half-Heusler CoTiAs; DFT (r2SCAN); calculated band-gap energy: 1.4 eV
silver aluminum sulfide (P-4m2, no. 115), at 1 gigapascals; hybrid DFT (HSE06); calculated band-gap energy: 2.7 eV [measured: AgAlS2 (I-42d) at ambient pressure: band gap 3.13 eV (single crystal, room-temperature gap)]
MgGa (R-3m); hybrid DFT (HSE06); calculated band-gap energy: 0.0 eV
bismuth oxytelluride (I4/mmm, no. 139), -1.6% isotropic strain within the (110) plane; DFT (r2SCAN); calculated band-gap energy: 0.2 eV
B1 cadmium sulfide, -1% isotropic strain within the (001) plane; GW (G₀W₀@HSE06); calculated band-gap energy: 1.3 eV [measured: unstrained CdS (P63mc): band gap 2.42 eV (bulk)]
ZrNbSe4 (I-4m2), -1.5% uniaxial strain along [001]; hybrid DFT (HSE06); calculated band-gap energy: 0.0 eV
Ag4SrSb2 (silver strontium antimonide) (R-3m, no. 166), cell parameters taken from Ag4SrAs2; MS-B86bl; calculated band-gap energy: 0.0 eV
GaSc2In2N5 (gallium scandium indium nitride) (C2/m, no. 12); GW (G₀W₀@r2SCAN); calculated band-gap energy: 2.3 eV
K2GaBiO4 (P2/m); HISS+SOC; calculated band-gap energy: 2.4 eV
Ru3Zr2GeSi3 (Amm2, no. 38); HSE12; calculated band-gap energy: 0.0 eV
chalcopyrite zinc germanium arsenide; HISS; calculated band-gap energy: 1.5 eV [measured: band gap 1.15 eV (chalcopyrite, at Γ)]
GaAgCuBO4 (I-4, no. 82); r2SCAN+D4; calculated band-gap energy: 0.0 eV
tetragonal SiS2 (I-42d), -1.6% biaxial strain in the (001) plane; GW (G₀W₀@r2SCAN); calculated band-gap energy: 4.6 eV
Na2TlInBr4 (sodium thallium indium bromide) (P2/m, no. 10), ε_[100] = +1.5%, uniaxial; N12-SX; calculated band-gap energy: 3.4 eV
cadmium selenide (P42/mnm, no. 136), cell parameters taken from CdS; hybrid DFT (HSE06); calculated band-gap energy: 2.0 eV [measured: CdSe (phase not stated): band gap 1.7 eV (n-type electrode)]
Mo3WN4 (P-6m2); hybrid DFT (HSE06); calculated band-gap energy: 0.0 eV